DFT results

At the r²SCAN level, Lu15CuTi16O56 [C2/m] shows an atomic volume of 11.4 Å³/atom.
According to r²SCAN, tetragonal I7 In2 K2 Rb1 Tl2 [I4/mmm] has an atomic volume of 44.6 Å³/atom.
At the r²SCAN level, hexagonal K$_{3}$Na$_{3}$AlO$_{4}$F [P6$_{3}$mc, No. 186] shows an atomic volume of 15.0 Å³/atom.
At the r2SCAN+rVV10 level, CsAgHfSe3 [Cmcm] shows an atomic volume of 27.4 Å³/atom.
Measurements on Cu3Fe4V6O24 (P-1) find a volume of 12.48 Å³/atom (diffraction). At the r2SCAN+U level, beta-Cu$_{3}$Fe$_{4}$V$_{6}$O$_{24}$ shows an atomic volume of 12.4 Å³/atom.
In experiments on LuVO4 (I41/amd), the volume is 12.80 Å³/atom (298 K, diffraction). At the HSE level, scheelite LuVO$_{4}$ shows an atomic volume of 11.4 Å³/atom.
According to HSE, rhombohedral BaThAs$_{2}$ [R-3m, No. 166] has an atomic volume of 31.7 Å³/atom.
According to r²SCAN, orthorhombic NiPt$_{2}$P$_{6}$ [Pbca, No. 61] has an atomic volume of 15.0 Å³/atom.
Experimentally, Li2AgSb (F-43m) has a volume of 17.83 Å³/atom (diffraction). At the r2SCANh level, orthorhombic Li$_{2}$AgSb [Cmcm, No. 63] shows an atomic volume of 20.7 Å³/atom.
Experimentally, Mg (P63/mmc) has a volume of 23.24 Å³/atom (diffraction). At the r2SCAN+rVV10 level, cubic Mg [Pm-3n, No. 223] shows an atomic volume of 22.7 Å³/atom.
At the r²SCAN level, monoclinic LiSr$_{7}$Ir$_{16}$O$_{48}$ [Cm, No. 8] shows an atomic volume of 13.9 Å³/atom.
According to r²SCAN, rhombohedral K$_{4}$Ba$_{4}$Pt$_{15}$ [R3m, No. 160] has an atomic volume of 21.2 Å³/atom.